HSE06 predicts that Si replacing Ga (Si_Ga) in Sc₃GaN₄ (space group C2/m, #12) (1 in every 4 substituted) has a calculated largest spacing between adjacent energy levels near the Fermi level of 1.533 eV and a calculated gap between the highest occupied and lowest unoccupied levels of 0.000 eV.
r2SCAN predicts that Sn replacing Ga (Sn_Ga) (site 2 of 3) in Ga₅AlSb₆ (space group Pmm2, #25) (1 in every 10 substituted) has a calculated largest spacing between adjacent energy levels near the Fermi level of 0.336 eV and a calculated gap between the highest occupied and lowest unoccupied levels of 0.000 eV.
HSE06 predicts that a neutral missing Pb atom (v_Pb) (site 3 of 4) in Pb₈S₄SeTe₃ (space group P1̄, #2) (supercell size: 32 atoms) has a calculated largest spacing between adjacent energy levels near the Fermi level of 1.153 eV and a calculated gap between the highest occupied and lowest unoccupied levels of 0.000 eV.
Experimentally, undoped Cu3PSe4 (Pmn21) has a band gap of 1.4 eV (powder, 295 K, diffuse reflectance). HSEsol gives Sc replacing Cu (Sc_Cu) (site 1 of 2) in enargite-type Cu₃PSe₄ (1 in every 12 substituted) a calculated largest spacing between adjacent energy levels near the Fermi level of 1.190 eV and a calculated gap between the highest occupied and lowest unoccupied levels of 1.190 eV.
B1WC predicts that Al₆As₅Sb (space group R3, #146) has a calculated largest spacing between adjacent energy levels near the Fermi level of 2.196 eV and a calculated gap between the highest occupied and lowest unoccupied levels of 2.196 eV.
HSE06 gives Ti replacing Cr (Ti_Cr) in MnZnCr₄S₈ (space group I4̄m2, #119) (1 in every 8 substituted) (remark: doubtful) a calculated largest spacing between adjacent energy levels near the Fermi level of 1.514 eV.
HSE06 gives Nb replacing Cu (Nb_Cu) in chalcopyrite-type CuPN₂ (1 in every 10 substituted) a calculated largest spacing between adjacent energy levels near the Fermi level of 1.455 eV, a calculated gap between the highest occupied and lowest unoccupied levels of 0.708 eV, a net spin magnetisation per cell of 4 μ_B and a maximum atom-resolved spin moment of 1.774 μ_B.
Experimentally, undoped BiTaO4 (P-1) has a band gap of 2.77 eV (powder, UV-visible diffuse reflectance). PBEsol predicts that Ge replacing Bi (Ge_Bi) (site 2 of 2) in BiTaO₄ (space group P1̄, #2) (1 in every 4 substituted) (remark: doubtful) has a calculated largest spacing between adjacent energy levels near the Fermi level of 1.414 eV.
HSE06 predicts that NaTlS₃ (space group Cm, #8) has a calculated largest spacing between adjacent energy levels near the Fermi level of 1.941 eV and a calculated gap between the highest occupied and lowest unoccupied levels of 1.941 eV.
Experimentally, CdS (P63mc) has a band gap of 2.4 eV (bulk). DD-r2SCANH gives CdS (space group R3m) a calculated largest spacing between adjacent energy levels near the Fermi level of 2.699 eV and a calculated gap between the highest occupied and lowest unoccupied levels of 2.699 eV.
DD-RSH-CAM gives neutral Bi on the Ac site (Bi_Ac) in Na₂AcBiSe₄ (space group P2/m, #10) (supercell size: 32 atoms) a calculated largest spacing between adjacent energy levels near the Fermi level of 2.222 eV and a calculated gap between the highest occupied and lowest unoccupied levels of 2.222 eV.
B3LYP gives a neutral S vacancy (site 5 of 5) in Zr2Sn2S7Se (space group Pm) (24-atom cell) a calculated largest spacing between adjacent energy levels near the Fermi level of 1.457 eV and a calculated gap between the highest occupied and lowest unoccupied levels of 1.457 eV.